{"compound": "trigonal CsLaPbF6", "space_group": "No. 150", "system": "P3 order with 40% unlike pairs", "method": "HSE06", "calculated energy gap [eV]": 6.32}
{"compound": "cubic MoMnIrGe", "space_group": "No. 216", "method": "PBEsol", "remark": "doubtful", "elastic stiffness coefficient c12 [GPa]": 196.8, "elastic stiffness coefficient c44 [GPa]": 120.4, "maximum spin magnetic moment on a single atom [μ_B]": 2.655, "Poisson's ratio (Hill)": 0.322, "longitudinal acoustic velocity (polycrystalline average) [km/s]": 5.490, "polycrystalline transverse sound velocity [km/s]": 2.815}
{"compound": "monoclinic MnC2N2S2", "space_group": "No. 12", "system": "spins up-up-down", "method": "HSE06+D3(BJ)", "magnetic moment [Bohr magnetons per atom]": 0.24}
{"compound": "hexagonal TiMo2TaS8", "space_group": "No. 187", "method": "HSE06+D3(BJ)", "calculated energy gap [eV]": 0.00}
{"compound": "AuCl3", "space_group": "P21/c", "system": "+3% biaxial strain in the (001) plane", "method": "r²SCAN+D3(BJ)", "strain energy [meV per atom]": 1.578, "half-trace of the in-plane stress tensor (compression negative) [GPa]": 0.393}
{"compound": "cubic LaIrSi", "space_group": "No. 198", "system": "at 0.5 GPa", "method": "r2SCAN", "unit cell dimension a [Å]": 6.403, "density ρ [g/cm3]": 9.087, "average nearest-neighbor distance [Å]": 2.598, "distance from iridium to the closest atom in its first coordination shell [Å]": 2.334, "maximum distance from Ir to its first-shell neighbors [Å]": 2.334, "volumetric change [%]": -0.428, "observed": "LaIrSi (cubic LaIrSi type, P213) at ambient pressure: a = 6.377 Å (X-ray powder diffraction)"}
{"compound": "trigonal Ag2ClI", "space_group": "No. 156", "system": "+1.5% uniaxial strain along [11-20]", "method": "PBEsol", "unit cell dimension a [Å]": 4.377, "length of lattice vector c [Å]": 7.025, "density ρ [g/cm3]": 5.325, "average nearest-neighbor distance [Å]": 2.618, "distance from silver to the closest atom in its first coordination shell [Å]": 2.553, "maximum distance from Ag to its first-shell neighbors [Å]": 2.781}
{"compound": "monoclinic MoMnSe4", "space_group": "No. 12", "method": "SOGGA", "remark": "doubtful: it includes the strain energy of another functional's geometry", "E_form [eV per atom]": -0.39}
{"compound": "orthorhombic Be2C3", "space_group": "No. 58", "method": "HSE06", "volume per atom [Å³ per atom]": 8.1}
{"compound": "rhombohedral KLuTe2", "space_group": "No. 166", "method": "PBEsol", "density ρ [g/cm3]": 5.875, "average nearest-neighbor distance [Å]": 3.127, "unit cell dimension a [Å]": 4.349, "length of lattice vector c [Å]": 24.29, "mean distance between the lutetium site and the 6 closest atoms [Å]": 3.017}
{"compound": "InBiS2", "space_group": "C2/m", "system": "at 6 GPa", "method": "HSE06", "DOS within ~0.2 eV of E_F [states/eV per atom]": 0.104}
{"compound": "hexagonal Co4PdNi", "space_group": "No. 187", "method": "r2SCAN", "polycrystalline transverse sound velocity [km/s]": 3.219, "Θ_D (elastic) [K]": 473.7}